- wurtzite MgTe [P63mc], (10-10) surface, 12.0 Å film: PBE calculated E_g 2.4 eV [measured: bulk MgTe (β, wurtzite, P63mc): band gap = 3.49 eV (direct)]
- rhombohedral Bi2Te3 [#166], isolated sheet, 2 layers thick: PBE+D3(BJ) IP 5.0 eV [measured: Bi2Te3 (R-3m): ionisation energy = 5.3 eV (photoemission threshold)]
- orthorhombic MgPb [#51], (1 0 0) slab, 8.0 Å thick layer: PBEsol mean nearest-neighbour (NN) spacing 3.168 Å, separation of the film's two opposite outermost atomic planes 5.267 Å, shortest interatomic distance d_min 3.164 Å
- hexagonal VC [#187]: PBEsol a 2.806 Å, cell parameter along the c axis 2.654 Å, volumetric mass density 5.778 g/cm^3, mean nearest-neighbour (NN) spacing 2.094 Å, shortest interatomic distance d_min 2.094 Å [measured: VC (Fm-3m): density = 5.77 g/cm³ (specific gravity)]
- rhombohedral ordered Mg0.2Zn0.8O [#160], manganese replacing zinc (site 4 of 4), 1 out of 12: HSE03 (remark: doubtful: the step to a band edge, which was taken from another method's bands, may not hold here) calculated largest E_g near the Fermi energy 1.183 eV, calculated gap between the highest occupied and lowest unoccupied levels 1.183 eV [measured: Mg0.2Zn0.8O (alloy, wurtzite, P63mc): optical gap = 3.75 eV (film, 300 K, nominal composition, Mg fraction 0.1725 by EDX, Tauc plot of absorption)]
- monoclinic Ga6As5Bi [#8], silicon replacing gallium (site 2 of 6), 1 out of 18: PBE (remark: doubtful) substitutional energy 0.9 eV
- Si3C2Ge [I-4m2], (100) surface, 6.5 Å film: PBE N(E) within ~0.2 eV of E_F 0.195 states/eV per atom
- monoclinic CoNi4Si10 [#12], (0 0 1) slab, 8.1 Å thick layer: PBE calculated E_g 0.0 eV
- tetragonal LaAu2Si2 [#139], (1 0 0) slab, 6.6 Å thick layer: PBE N(E) within ~0.2 eV of E_F 0.520 states/eV per atom
- monoclinic ordered Ba0.5Sr0.5Si2 [#10], germanium replacing silicon (site 1 of 2), 1 out of 16: PBE N(E) within ~0.4 eV of E_F 0.276 states/eV per atom
- rhombohedral ordered Mg0.5Zn0.5O [#160]: RPBE calculated lowest direct band-gap energy E_dir 1.871 eV [measured: Mg0.5Zn0.5O (alloy, P63mc): band gap = 4.5 eV (film)]
- monoclinic ZnTiMoO6 [#8], (0 1 0) slab, 7.3 Å thick layer: LDA IP 7.1 eV
- rhombohedral Ni2O3 [#167], (0001) slab, 6.6 Å thick layer: PBE vacuum work function 5.3 eV
- CoNiSi2 [P21], (100) surface, 13.2 Å film: PBE N(E) within ~0.2 eV of E_F 0.374 states/eV per atom
- AuGa, (001) film, about 9 Å thick, with In for the outermost Ga: PBEsol mean nearest-neighbour (NN) spacing 2.646 Å, thickness between the outermost atoms 9.519 Å, distance from a substituted site to the nearest host atom in the film 2.803 Å
- Sc3In2N5 [R-3m], neutral Sc-on-In antisite, 30-atom cell: PBE calculated largest E_g near the Fermi energy 1.163 eV, calculated gap between the highest occupied and lowest unoccupied levels 1.163 eV
- orthorhombic KNaTe [#62], (0 0 1) slab, 18.5 Å thick layer: HSE06@PBE calculated E_g 2.6 eV
- monoclinic MgCd5Te5Se [#8]: PET-OMat-S (machine-learned potential) ΔH_f -0.6 eV/atom
- Sc2InAlO6 [R3], Er substituting for Sc (site 2 of 2), 1 in 8: r2SCAN total spin moment per cell 3 Bohr magnetons, largest atomic spin magnetic moment 2.943 Bohr magnetons
- rhombohedral AgHF2 [#166], neutral silver vacancy, 52-atom simulation cell, with respect to the elemental phases: r2SCAN (remark: doubtful: it includes the strain energy of another functional's geometry) defect formation enthalpy ΔH_f 0.9 eV
- monoclinic Sn3GeSi2N8 [#6]: LDA calculated E_g 1.0 eV
- tetragonal TlInTe2 [#140], mercury replacing thallium, 1 out of 8: PBE a 8.665 Å, cell parameter along the c axis 7.292 Å, average distance from the dopant site to its 10 nearest neighbors 3.620 Å, relative change in volume per atom -1.028 %
- Al7SnTe2Se2S4 [Cm], far pair: PET-OMAD-S+D3(BJ) (machine-learned potential) E_int of the pair (< 0 for attraction) 0.541 eV
- trigonal In2NP [#156], (11-20) slab, 9.7 Å thick layer: WC (remark: doubtful: it includes the strain energy of another functional's geometry) specific surface energy 0.5 J m⁻²
- C54-TiSi2, (0 1 0) slab, 12.3 Å thick layer: PBEsol specific surface energy 2.2 J m⁻²
- cubic ordered CdTe0.75Se0.25 [#221]: PBEsol ΔH_f -0.3 eV/atom
- orthorhombic PbCd2S3 [#44]: PBEsol volume 28 Å3/atom
- AgCrTe2 [R3m], (11-20) surface, 8.2 Å film: PBE mean nearest-neighbour (NN) spacing 2.682 Å, separation of the film's two opposite outermost atomic planes 6.717 Å, shortest interatomic distance d_min 2.625 Å
- Mg2CdZn3O6 [R3]: PBE electron band mass 0.22 m0
- monoclinic Fe2Ni3 [#12], (1 0 0) slab, 10.8 Å thick layer: PBE specific surface energy 2.2 J m⁻²
- triclinic ordered InTe0.5Se0.5 [#1], neutral tellurium antisite on the selenium site (site 4 of 4), 32-atom simulation cell, with respect to the elemental phases: optB88-vdW (remark: doubtful: it includes the strain energy of another functional's geometry) defect formation enthalpy ΔH_f 0.6 eV
- RhBi, (10-10)-oriented slab, around 7 angstroms thick, outermost bismuth swapped out for zinc: RPBE vacuum work function 4.2 eV